Calculated properties

## MnAuSb in F-43m
r2SCAN+rVV10 results
largest local moment: 4.33 μ_B
μ_0M_s: 0.00 T
absolute DOS spin polarization at EF: 0.00 %
energetic preference for ferromagnetism over the lowest-lying alternative ordering: -41.2 meV per magnetic atom
expt.: ordered moment = 4.2 μB (for Mn)

## Al2 Mn1 O2 Ru3 Zr6 in P4mm
r²SCAN results
average volume per atom: 15.7 Å³ per atom

## Fe2 Ni2 O9 Te2 in P321
r2SCAN+U+rVV10 results
largest local moment: 3.88 μ_B
μ_0M_s: 0.00 T
energetic preference for ferromagnetism over the lowest-lying alternative ordering: -127 meV per magnetic atom

## BaLaCoRuO6 in P-1
r2SCAN+U results
total magnetic moment per atom: 0.00 μB/atom

## Mo2 S4 V1 in C2/m
r²SCAN results
B0: 98 GPa

## N4 Ta2 Ti3 in P-3m1
r²SCAN results
B0: 295 GPa

## Mn2 Pd2 Ti1 in Immm
r²SCAN results
modulus of rigidity (G): 40 GPa
Young's modulus: 109 GPa

## Ni1 O15 Te7 in P1
r2SCAN+rVV10 results
total magnetic moment per atom: 0.00 μB/atom

## Ag2 K8 Mo1 S8 in C2
HSE results
calculated band-gap energy: 1.58 eV

## C1 Hf1 Mn1 V1 in I4mm, double counting: fixed, bands: pbesol, kelvin: 600
PBEsol+DMFT at 600 K with a fixed double counting, paramagnetic results
energy gap from paramagnetic DMFT: 0.0 eV
mass enhancement m*/m from DFT+DMFT: 1.30
Sommerfeld coefficient γ per formula unit from DMFT: 3.1 mJ/(mol K²)
largest long-lived local moment along one axis in paramagnetic DMFT: 0.18 μ_B
largest unscreened (instantaneous) local moment along one axis within DMFT: 1.99 μ_B

## Mn2 O6 Rh1 in P4_2/mnm, (100) face
r²SCAN results
surface formation energy: 1.61 J m-2

## La2 Nb1 O5 in P4/m
r²SCAN results
average volume per atom: 15.6 Å³ per atom

## In1 O4 Rh1 Sr1 in Pmc2_1
r²SCAN results
formation energy: -1.91 eV per atom

## zinc-blende aluminum phosphide in F-43m
HSE results
calculated smallest valence-to-conduction band separation at the same k-point: 4.16 eV
expt.: smallest direct gap = 3.6 eV (298 K)

## isokite (CaMg(PO4)F)
diffusion Monte Carlo on cohesion (with LDA's fixed nodes) results
E_coh (DMC): 5.59 eV per atom

## Ag3 Sb3 Sc2 in Cmcm
r2SCAN+rVV10 results
calculated density: 7.12 g/cm³
energy above the lowest-energy combination of other phases: 25 meV/atom
cohesive energy of the solid: 3.83 eV per atom
N(EF): 0.23 per eV per atom

## CaHg3As6O18Br2 in P-1, (001) surface
r2SCAN+rVV10 results
surface formation energy: 0.09 J m-2

## Cr1 Na1 Te2 in P6_3/mmc, (20-23) face
r²SCAN results
remark: may be polar
surface formation energy: 0.46 J m-2

## Ca1 Mg1 Pb1 in Pnma, (210) face
r²SCAN results
surface formation energy: 0.71 J m-2

## B1 Ba1 O4 Y1 in C2
r²SCAN results
total magnetic moment per atom: 0.00 μB/atom

## Ba1 Ni1 O4 Y1 in Pnma
HSE results
remark: the magnetic order is undecided
total magnetic moment per atom: 0.14 μB/atom

## lithium iodate in P6_3
r²SCAN results
calculated density: 4.52 g/cm³
cohesive energy of the solid: 3.27 eV per atom
expt.: density = 4.49 g/cm³

## bismuth oxide in P3_121
r²SCAN results
total magnetic moment per atom: 0.00 μB/atom

## GeIrO4 in Cmcm
the learned potential PET-MAD, at its own relaxed structure and not DFT's results
equilibrium volume predicted by a machine-learned interatomic potential: 11.66 Å³ per atom
formation energy ΔEf with structures relaxed and evaluated by a machine-learned interatomic potential: -1.120 eV per atom
machine-learned force field energy above the hull of competing phases at MLFF-optimised geometries: 262 meV/atom

## La1 Pd5 in P6/mmm, (30-31) face
r²SCAN results
work function: 4.08 eV

## S4 Si1 V2 in Fd-3m
r²SCAN results
modulus of rigidity (G): 52 GPa
Young's modulus: 132 GPa

## Cu1 Ga2 N5 Si2 in Cc
r²SCAN results
average volume per atom: 10.4 Å³ per atom

## Cs1 Fe1 Te2 in I-4m2, (105) face
r2SCAN+rVV10 results
surface formation energy: 0.40 J m-2

## CuGaO3 in C2/m
r²SCAN results
average volume per atom: 10.3 Å³ per atom

## Al1 Hf1 Li1 Pt1 in F-43m, (331) face
r²SCAN results
surface formation energy: 1.34 J m-2

## Ge1 Mn2 Se6 Ta1 in P-1
r2SCAN+rVV10 results
largest local moment: 4.34 μ_B
μ_0M_s: 0.00 T
energetic preference for ferromagnetism over the lowest-lying alternative ordering: -44 meV per magnetic atom

## SrRu2Si in P21/m
r²SCAN results
average volume per atom: 22.1 Å³ per atom